Simulation summary

| compound | symmetry | system | theory | remark | net magnetic moment μ [μB per atom] | measured |
|---|---|---|---|---|---|---|
| CaLa2FeO6 | No. 148 | +1% uniaxial strain along [0001] | LAK | - | 0.2 | - |
| Co | No. 227 | - | WC | doubtful | 1.6 | Co (P63/mmc): saturation moment per atom 1.715 μB (single crystal, Magnetic balance from -183 degC up) |
| HfVS4 | - | sheet | MS2 | - | 0.2 | - |
| SrCaTiMnO6 | Pmmm | -1.5% biaxial strain in the (001) plane | DFT (PBEsol) | - | 0.3 | - |
| ScFeBC | No. 99 | - | rVV10 | - | 0.4 | - |
| ScCuCo2S4 | P4/mmm | - | DFT (PBE) | - | 0.1 | - |
| TaCrN2 | No. 25 | on the lattice of TaWN2 | RPBE | - | 0.2 | - |
| Pb2FeCoO6 | Fm-3m | - | DFT-LDA | - | 0.5 | - |